Calculated properties

Task: estimate the HSE06 result for the (10-10) surface of 4H-SiC [P63mc] (8.0 Å film, hydrogen-capped).
Answer: calculated min. direct gap 3.775 eV
In the lab, bulk SiC (3C, F-43m) shows a smallest direct gap of 6.0 eV (298 K).

Task: estimate the rev-vdW-DF2 result for a sheet of 1T-tin(IV) selenide [P3̄m1] (number of layers: 4).
Answer: calculated min. direct gap 0.801 eV
Experimentally, bulk SnSe2 (CdI2 type, P-3m1) has a smallest direct gap of 1.62 eV (single crystal, 300 K, forbidden direct transitions, optical absorption edge).

Task: estimate the HSE06@PBE result for BaCa2As2 [Cmc21].
Answer: calculated min. direct gap 1.588 eV

Task: estimate the HSE06@PBE result for zinc-blende gallium(III) nitride.
Answer: calculated min. direct gap 3.031 eV
Experiment gives GaN (F-43m) a band gap of 3.3 eV (zincblende, 0 K, direct).

Task: estimate the LDA result for a (112̄0) slab of ordered Cd₀.₈Hg₀.₂S [R3m] (thickness t = 6.3 Å).
Answer: calculated min. direct gap 1.415 eV

Task: estimate the GLLB-SC result for a (112̄0) slab of ordered Ga₀.₅Al₀.₅N [P3m1] (thickness t = 7.9 Å).
Answer: calculated min. direct gap 4.325 eV

Q: What does LDA give for As1 Ga3 P2 [Imm2]?
A: The calculated min. direct gap is 1.409 eV.

Task: estimate the PBE0@PBE result for a (110) film of Li1 N3 Si2 (≈9-Å-thick layer, indices in the ordered crystal's lattice basis).
Answer: calculated min. direct gap 5.917 eV

Task: estimate the PBE0@PBE result for the (110) surface of zinc-blende CdTe [F-43m] (9.4 Å film).
Answer: calculated min. direct gap 2.721 eV
Measurements on bulk CdTe (cubic, F-43m) find a band gap of 1.44 eV (direct).

Q: What does HSE06@PBE give for a (010) slab of TeO₂ (tellurium dioxide) [P2₁2₁2₁] (thickness t = 4.9 Å)?
A: The calculated min. direct gap is 4.511 eV.
Experiment gives bulk TeO2 (alpha-TeO2 (paratellurite), P41212) a smallest direct gap of 3.79 eV (powder, diffuse reflectance spectroscopy).

Q: What does PBE give for a (010) slab of chalcostibite-type copper antimony diselenide (thickness t = 4.0 Å)?
A: The calculated min. direct gap is 0.904 eV.

Q: What does HSEsol give for the (110) surface of TiO2(B) [C2/m] (3.6 Å film)?
A: The calculated min. direct gap is 4.749 eV.
Experiment gives bulk TiO2 (anatase, I41/amd) a smallest direct gap of 3.98 eV (experiment quoted from earlier work).